Ba5Er8Zn4O21 (I4/m): calculated and measured properties

Volume
- calculated, r2SCAN: 13.86 Å³/atom
- measured: 14.04 Å³/atom (diffraction)